Simulation summary

Task: estimate the DFT-PBE result for Cr3Au2Zn2O12 in C2.
Answer: calculated band gap 0.78 eV

Task: estimate the DFT-PBE result for BeLiKCl4 in Ama2.
Answer: density 1.81 g/cm³, energy above competing phases -7 meV/atom and cohesive energy 3.47 eV/atom

Q: What does DFT-PBE give for trirutile WNbLiO6?
A: The net moment is 0.00 μB per atom.

Q: What does hybrid DFT (HSE06) give for PtBr2 (platinum(II) bromide) in C2/m?
A: The calculated band gap is 1.64 eV.

Q: What does hybrid DFT (HSE06) give for Mn2SmBaO5 in P4/nmm (remark: 4f moments left out)?
A: The net moment is 0.00 μB per atom.

Task: estimate the DFT (r2SCAN) result for ZrHgF6 in I4122.
Answer: energy above competing phases 49 meV/atom

Q: What does DFT (r2SCAN) give for LiAuF6 in R-3?
A: The density is 5.43 g/cm³, the energy above competing phases is -121 meV/atom and the cohesive energy is 2.92 eV/atom.

Task: estimate the DFT (r2SCAN) result for Ir2RhTh3P3 in P63/mmc.
Answer: net moment 0.00 μB per atom

Q: What does r²SCAN+rVV10 give for Th2Po in P4/nmm?
A: The energy of formation is -0.40 eV per atom.

Q: What does DFT (r2SCAN) give for AgPt7B in F-43m?
A: The energy of formation is -0.11 eV per atom.

Task: estimate the r²SCAN+rVV10 result for Li3BN2 (lithium boron nitride) in C2/c.
Answer: volume 9.2 Å³ per atom
When Li3BN2 (P42/mnm) is measured, the volume is 9.45 Å³/atom (diffraction).

Q: What does DFT (r2SCAN) give for VPS3 (vanadium phosphorus trisulfide) in C2/m?
A: The density is 2.92 g/cm³, the energy above competing phases is -45 meV/atom and the cohesive energy is 4.17 eV/atom.

Task: estimate the r²SCAN+rVV10 result for AuRbAs2 in C2/m.
Answer: volume 27.8 Å³ per atom

Q: What does r²SCAN+U give for MgMnCl4 in P2/m?
A: The calculated least direct gap is 4.23 eV.

Q: What does DFT (r2SCAN) give for CuSiO3 (copper metasilicate) in Pmma?
A: The calculated least direct gap is 2.16 eV.
In the lab, CuSiO3 (dehydrated dioptase, R-3) shows a band gap of 3.52 eV (powder, 300 K, UV-VIS reflectance).

Q: What does hybrid DFT (HSE06) give for PtK2 in Fm-3m?
A: The calculated band gap is 2.27 eV.

Q: What does DFT (r2SCAN) give for BaAl2Si4 in I4/mmm?
A: The volume is 23.3 Å³ per atom.

Task: estimate the hybrid DFT (HSE06) result for Ta2Zn2Ba4O11 in I4/mmm.
Answer: calculated band gap 4.46 eV

Q: What does DFT (r2SCAN) give for Ca2PaSi6 in P-3m1?
A: The energy of formation is -0.36 eV per atom.

Task: estimate the diffusion Monte Carlo on cohesion (with LDA's fixed nodes) result for Y4SbO4Br in Cmmm.
Answer: cohesive energy by diffusion Monte Carlo 6.50 eV per atom

Task: estimate the DFT-PBE result for Os3LuB2 in P6/mmm.
Answer: shear modulus 131 GPa and Young's modulus 337 GPa

Q: What does DFT (r2SCAN) give for NaCuMnS2 in P2/m?
A: The calculated band gap is 1.69 eV.

Q: What does r²SCAN+rVV10 give for PbSr4O5 in P21/m?
A: The net moment is 0.00 μB per atom.

Task: estimate the r²SCAN+U result for MnBeF4 in Pnma.
Answer: volume 12.2 Å³ per atom

Task: estimate the DFT (r2SCAN) result for L12 RhMn3.
Answer: largest atomic moment 3.86 μB, magnetisation 0.80 T, size of the spin polarisation at Fermi level 53 % and lead of parallel spins over the best other order -336 meV per magnetic atom
When it is measured, the ordered moment is 3.5 μB (cubic, for Mn, 4.2 K).

Q: What does DFT (r2SCAN) give for IrSr2LiO6 in I4/m?
A: The net moment is 0.20 μB per atom.

Task: estimate the DFT (r2SCAN) result for MnPO4 (manganese(III) phosphate) in C2/c.
Answer: density 3.78 g/cm³, energy above competing phases -41 meV/atom and cohesive energy 5.29 eV/atom
Experiment gives MnPO4 (purpurite, Pnma) a density of 3.4 g/cm³.

Q: What does DFT-PBE give for Ti5Sn2Si in I4/mcm?
A: The net moment is 0.00 μB per atom.

Q: What does HSEsol give for InCsI4 in I41/a?
A: The volume is 49.7 Å³ per atom.
Experiment gives InCsI4 (P21/c) a volume of 47.41 Å³/atom (diffraction).

Q: What does r²SCAN+rVV10 give for Cu3SeS5 in P21/c?
A: The net moment is 0.00 μB per atom.

Q: What does DFT (r2SCAN) give for CrB-type calcium monosilicide?
A: The net moment is 0.00 μB per atom.

Q: What does r²SCAN+U give for CsYNiF6 in F-43m?
A: The volume is 16.9 Å³ per atom.